DFT results

W3Ta8Mo (Immm) by HSE06 -> volume 17 Å³/atom
Rh3IrAl4 (P4/mmm) by optB88-vdW -> volume 14 Å³/atom
Ta4Ge3Sn (R3m) by HSE06 -> volume 19 Å³/atom
ZrInAl2 (P4/mmm) by PET-OMAD-S (machine-learned potential) -> volume 18 Å³/atom
YAlO2S (P4mm) by PET-OMAD-S (machine-learned potential) -> volume 14 Å³/atom
TaZrS3Te (P3m1) by optB86b-vdW -> volume 23 Å³/atom
lanthanum trialuminide (LaAl3) (R-3m) by CHGNet 0.3.0 (machine-learned potential) -> volume 22 Å³/atom
calcium tungstate (CaWO4) (P2/c) by r²SCAN+D3(BJ)-ATM -> volume 13 Å³/atom [measured: CaWO4 (I41/a): volume 13.03 Å³/atom (diffraction)]
BaMgSn2Te4 (P2/m) by mBEEF -> volume 34 Å³/atom
HfNiP (P-6m2) by PET-OMat-S (machine-learned potential) -> volume 14 Å³/atom
Co7Al (Fm-3m), -0.75% uniaxial strain along [001] by r2SCAN -> volume 11 Å³/atom
RuPtGeSi (Pmc21) by MACE-MPA-0 (machine-learned potential) -> volume 15 Å³/atom
In2AlNP2 (I-4m2) by PBEsol -> volume 20 Å³/atom
TiZrW2N4 (Amm2) by AM05 -> volume 10 Å³/atom
Zr6CN5 (P-3m1) by PBEsol -> volume 12 Å³/atom
Mg2SnPbS2Se2 (Cm) by PET-OMAD-S+D3(BJ) (machine-learned potential) -> volume 22 Å³/atom